DFT results

When defect chalcopyrite zinc selenogallate (+3% isotropic strain within the (001) plane) is calculated with GGA-PBE, the cell parameter a is 5.799 Å, the lattice parameter c is 10.75 Å, the mass density is 4.784 g/cc, the mean NN distance is 2.468 Å, the d$_{min}$(Zn–first shell) is 2.524 Å and the longest Zn–X distance (X = first-shell neighbor) is 2.524 Å. Experiment gives unstrained ZnGa2Se4 (defect chalcopyrite, I-4) a density of 5.21 g/cm³ (structure assignment uncertain). Experiment gives unstrained ZnGa2Se4 (thiogallate, I-4) a = 5.496, c = 10.99 Å.
We ran r²SCAN on Ni$_{2}$Co$_{3}$Si$_{10}$ (No. 71) (+1% isotropic strain within the (001) plane) and found that its cell parameter a is 3.801 Å, its cell length b is 5.381 Å, its lattice parameter c is 18.71 Å, its mass density is 4.989 g/cc, its mean NN distance is 2.289 Å and its d$_{min}$(Ni–first shell) is 2.323 Å.
When In4GaAlAs6 (P3m1) is calculated with LDA, the cell parameter a is 4.174 Å, the lattice parameter c is 20.47 Å, the mass density is 5.406 g/cc, the mean NN distance is 2.523 Å, the d$_{min}$(Al–first shell) is 2.438 Å and the longest Al–X distance (X = first-shell neighbor) is 2.513 Å.
We ran GGA-PBEsol on tantalum(V) oxide (No. 65) (-1.6% isotropic strain within the (001) plane) and found that its cell parameter a is 3.778 Å, its cell length b is 12.80 Å, its lattice parameter c is 3.867 Å, its mass density is 7.848 g/cc, its mean NN distance is 1.913 Å and its d$_{min}$(Ta–first shell) is 1.872 Å. As measured, unstrained Ta2O5 (rhombic) has a density of 8.2 g/cm³.
We ran PBE+U on Sn$_{3}$CdRh$_{2}$Gd$_{2}$ (No. 63) and found that its cell parameter a is 4.424 Å, its cell length b is 16.76 Å and its lattice parameter c is 9.970 Å.
We ran GGA-PBE on Sr2ScTe3F (I4mm) (at 3 GPa) and found that its cell parameter a is 5.507 Å, its lattice parameter c is 14.46 Å, its mass density is 4.712 g/cc and its mean NN distance is 2.564 Å.
When Cd3Ga2SnO8 (Cm) is calculated with GGA-PBE, the cell parameter a is 18.37 Å, the cell length b is 3.400 Å, the lattice parameter c is 6.045 Å, the mass density is 6.412 g/cc, the mean NN distance is 2.052 Å and the conventional unit cell angle β is 97.03 degrees.
When Ca3Cr4Ga4 (I-43m) is calculated with GGA-PBE, the cell parameter a is 7.700 Å.
We ran GGA-PBEsol on TiPbO$_{2}$S (No. 25) and found that its cell parameter a is 3.745 Å, its cell length b is 4.873 Å, its mass density is 6.664 g/cc, its mean NN distance is 2.114 Å, its d$_{min}$(Ti–first shell) is 1.736 Å and its longest Ti–X distance (X = first-shell neighbor) is 1.923 Å.
We ran GGA-PBEsol on InCd$_{2}$SbO$_{2}$ (No. 139) (under 2.5 GPa pressure) and found that its cell parameter a is 4.316 Å, its lattice parameter c is 11.55 Å, its mass density is 7.615 g/cc, its mean NN distance is 2.357 Å, its d$_{min}$(Cd–first shell) is 2.270 Å and its longest Cd–X distance (X = first-shell neighbor) is 2.270 Å.
When Bi$_{2}$Sb$_{4}$Te$_{9}$ (No. 164) is calculated with r2SCAN+D3(BJ), the cell parameter a is 4.315 Å, the lattice parameter c is 31.11 Å, the mass density is 6.797 g/cc, the mean NN distance is 3.054 Å, the d$_{min}$(Te–first shell) is 3.007 Å and the longest Te–X distance (X = first-shell neighbor) is 3.240 Å.
We ran GGA-PBE on MnBiFe2O6 (R3) (at 3 GPa) and found that its cell parameter a is 5.263 Å, its lattice parameter c is 14.09 Å, its mass density is 6.949 g/cc, its mean NN distance is 1.994 Å and its avg. NN distance at the Mn site (6 neighbors) is 1.974 Å.
When Cr$_{5}$SrBa$_{4}$O$_{14}$ (No. 164) is calculated with PBE+U, the cell parameter a is 5.798 Å and the lattice parameter c is 12.01 Å.
We ran PBE+U on V$_{2}$InLiO$_{7}$ (No. 5) and found that its cell parameter a is 7.149 Å, its cell length b is 8.766 Å, its lattice parameter c is 5.063 Å and its conventional unit cell angle β is 105.2 degrees.
We ran GGA-PBE on In2Al3BN6 (P3m1) and found that its cell parameter a is 3.189 Å, its lattice parameter c is 15.80 Å, its mass density is 4.836 g/cc and its mean NN distance is 1.852 Å.
We ran GGA-PBE on AgLiB$_{2}$Si$_{2}$ (No. 164) (under 1.5 GPa pressure) and found that its cell parameter a is 3.420 Å, its lattice parameter c is 7.885 Å, its mass density is 4.004 g/cc, its mean NN distance is 2.237 Å, its d$_{min}$(Ag–first shell) is 2.857 Å and its longest Ag–X distance (X = first-shell neighbor) is 2.929 Å.
When PtNiSi2 (Pmn21) (+3% biaxial strain in the (010) plane) is calculated with GGA-PBEsol, the cell parameter a is 3.602 Å, the cell length b is 5.197 Å, the lattice parameter c is 5.932 Å, the mass density is 9.270 g/cc, the mean NN distance is 2.374 Å and the d$_{min}$(Si–first shell) is 2.353 Å.
We ran LDA on GaIn$_{4}$ScN$_{6}$ (No. 156) (+1.5% isotropic strain within the (0001) plane) and found that its cell parameter a is 3.505 Å, its lattice parameter c is 16.29 Å, its mass density is 6.305 g/cc, its mean NN distance is 2.080 Å, its d$_{min}$(In–first shell) is 2.132 Å and its longest In–X distance (X = first-shell neighbor) is 2.177 Å.
When AlMn$_{2}$Gd$_{2}$ (No. 64) is calculated with PBE+U, the cell parameter a is 5.667 Å, the cell length b is 9.738 Å and the lattice parameter c is 7.750 Å.
When Cd$_{6}$S$_{3}$Se$_{2}$Te (No. 156) is calculated with GGA-PBE, the cell parameter a is 4.337 Å, the lattice parameter c is 21.30 Å, the mass density is 5.054 g/cc and the mean NN distance is 2.622 Å.
When Al$_{4}$Cu$_{3}$NiTi$_{4}$ (No. 6) (+1.5% isotropic strain within the (001) plane) is calculated with GGA-PBE, the cell parameter a is 5.049 Å, the cell length b is 8.188 Å, the lattice parameter c is 4.962 Å, the mass density is 5.085 g/cc, the mean NN distance is 2.567 Å and the d$_{min}$(Cu–first shell) is 2.412 Å.
When Cd2Hg2SeSTe2 (Pmm2) (-1.5% biaxial strain in the (010) plane) is calculated with GGA-PBEsol, the cell parameter a is 4.350 Å, the cell length b is 8.991 Å, the lattice parameter c is 6.114 Å, the mass density is 6.890 g/cc, the mean NN distance is 2.629 Å and the d$_{min}$(Se–first shell) is 2.630 Å.
When Si2CN4 (Aea2) (+1.2% biaxial strain in the (001) plane) is calculated with GGA-PBEsol, the cell parameter a is 5.574 Å, the cell length b is 14.18 Å, the lattice parameter c is 4.843 Å, the mass density is 2.156 g/cc, the mean NN distance is 1.506 Å and the d$_{min}$(Si–first shell) is 1.713 Å. Measurements on Si2CN4 (Aea2) find a = 5.44, b = 13.58, c = 4.81 Å (powder, diffraction, on the paper's own axes).
When Mo2Co3Ni3 (Pmmm) is calculated with GGA-PBEsol, the cell parameter a is 3.486 Å, the cell length b is 3.648 Å, the lattice parameter c is 7.112 Å, the mass density is 10.00 g/cc and the mean NN distance is 2.487 Å.
When Zn$_{5}$CdS$_{6}$ (No. 160) is calculated with GGA-PBEsol, the cell parameter a is 3.833 Å, the lattice parameter c is 56.84 Å, the mass density is 4.350 g/cc, the mean NN distance is 2.332 Å, the d$_{min}$(Cd–first shell) is 2.466 Å and the longest Cd–X distance (X = first-shell neighbor) is 2.507 Å.
We ran PBE+D3(BJ) on copper monobromide-IV (+0.75% isotropic strain within the (001) plane) and found that its cell parameter a is 3.825 Å and its longest Cu–X distance (X = first-shell neighbor) is 2.704 Å.
We ran PBE+D3(BJ) on ReMo$_{2}$WSe$_{8}$ (No. 25) (+2% isotropic strain within the (010) plane) and found that its cell parameter a is 3.317 Å, its cell length b is 12.61 Å, its lattice parameter c is 5.785 Å, its mass density is 8.192 g/cc, its mean NN distance is 2.527 Å and its d$_{min}$(W–first shell) is 2.539 Å.
When PbZnSe2 (R3m) is calculated with GGA-PBEsol, the cell parameter a is 4.057 Å, the lattice parameter c is 24.49 Å, the mass density is 6.145 g/cc, the mean NN distance is 2.560 Å, the d$_{min}$(Pb–first shell) is 2.815 Å and the longest Pb–X distance (X = first-shell neighbor) is 2.815 Å.
When ZrHf$_{2}$C$_{2}$N (No. 156) (+1.2% isotropic strain within the (0001) plane) is calculated with GGA-PBE, the cell parameter a is 3.317 Å, the lattice parameter c is 7.977 Å, the mass density is 10.62 g/cc, the mean NN distance is 2.310 Å, the d$_{min}$(C–first shell) is 2.287 Å and the longest C–X distance (X = first-shell neighbor) is 2.354 Å.
We ran PBE+U on Ga$_{5}$Ni$_{2}$Gd$_{3}$Ge$_{4}$ (No. 71) and found that its cell parameter a is 4.133 Å, its cell length b is 10.50 Å and its lattice parameter c is 11.98 Å.
We ran GGA-PBE on TiZrNbHfO$_{8}$ (No. 82) (+1.2% isotropic strain within the (001) plane) and found that its cell parameter a is 5.100 Å, its lattice parameter c is 10.43 Å, its mass density is 6.594 g/cc, its mean NN distance is 1.966 Å, its d$_{min}$(O–first shell) is 1.922 Å and its longest O–X distance (X = first-shell neighbor) is 2.284 Å.
We ran GGA-PBE on Y$_{4}$PS$_{3}$ (No. 221) and found that its cell parameter a is 5.561 Å, its mass density is 4.661 g/cc and its mean NN distance is 2.781 Å.